Simulation summary

beta-indium(II) selenide (P6_3/mmc), isolated sheet, 1 ML
functional: HSE06@PBE
electron affinity χ: 4.08 eV
measured: InSe (layered, R3m): electron affinity = 4.45 eV (few layers)

ZnCd3Te3Se (R3m)
functional: LDA
electron effective mass: 0.05 m0

SiGeO4 (Pnc2), V_Si⁰ center, 24 atoms per supercell
functional: PBEsol
M_tot per cell: 4 μ_B
highest spin moment of any atom: 0.417 μ_B

AlBN2 (P-4m2), neutral Al vacancy, 32-atom cell
functional: PBE
M_tot per cell: 0.999 μ_B
highest spin moment of any atom: 0.163 μ_B

(11-20)-oriented Zn2AsBr surface (R3m), slab thickness = 4.0 Å
functional: WC
remark: doubtful: it includes the strain energy of another functional's geometry
surface formation energy: 0.29 J/m^2

(010)-oriented LiCoF4 surface (P2_1/c), slab thickness = 9.6 Å
functional: r2SCAN
remark: not the ground state
electron affinity χ: 7.51 eV

Sb2SSeTe (R3m), isolated sheet, 3 ML
functional: LDA
remark: doubtful
electron affinity χ: 5.53 eV

(100)-oriented epsilon-Au3In surface, slab thickness = 7.1 Å
functional: PBEsol
DOS near EF (about ±0.2 eV): 0.440 states/eV per atom